Task: estimate the HSE06@PBE result for a sheet of InGaSe2 (No. 8) (1 ML).
Answer: calculated smallest direct gap 2.583 eV

Q: What does GGA-PBEsol give for Sb substituting for Cd in CdZn3S3Se (R3m) (1 in 4)?
A: The substitution energy is 2.69 eV.

Task: estimate the LDA result for the (0001) facet of D019 Mg3Sn (d_slab = 12.8 Å).
Answer: calculated band gap 0.00 eV

Q: What does r2SCAN+D3(BJ) give for the neutral V_{Mg} defect (site 1 of 3) in Mg2ZnO3 (No. 164) (supercell of 48 atoms) (remark: doubtful: the moment doesn't fit the electron count, so bands are partly filled on this k-mesh)?
A: The net spin moment of the cell is 1.888 μB and the largest spin moment on one atom is 0.229 μB.

Task: estimate the PET-OMat-S (machine-learned potential) result for a neutral Sb vacancy in NaSbO3 (Fd-3m) (40-atom cell, from the pure elements).
Answer: formation energy 12.99 eV

Task: estimate the LDA result for the (110) facet of CuSn4 (No. 68) (d_slab = 5.6 Å).
Answer: work function 4.52 eV

When NbN (Fm-3m) is measured, the band gap is 0 eV (a metal, no gap).
Task: estimate the WC result for delta-niobium nitride.
Answer: calculated band gap 0.00 eV

Experimentally, GaP (F-43m) has a surface energy of 2 J/m² (single crystal, (111) face, indentation bend fracture).
Task: estimate the PBE+D3(BJ) result for the (11-20) facet of 2H-gallium phosphide (d_slab = 5.7 Å) (remark: doubtful: it includes the strain energy of another functional's geometry).
Answer: surface energy 0.97 J/m2

Task: estimate the GGA-PBE result for the (10-10) facet of 3R-copper indium oxide (d_slab = 4.8 Å).
Answer: work function 5.51 eV

Task: estimate the SevenNet-l3i5 (machine-learned potential) result for Ga2AlPAs2 (No. 8).
Answer: bulk modulus 67 GPa

Q: What does GGA-PBEsol give for the (110) facet of AgInS2 (silver indium sulfide) (No. 33) (d_slab = 10.6 Å)?
A: The ionization potential is 5.87 eV.

Task: estimate the GGA-PBE result for TaZrN (No. 157).
Answer: density of states within about 0.4 eV of the Fermi level 0.455 states/eV per atom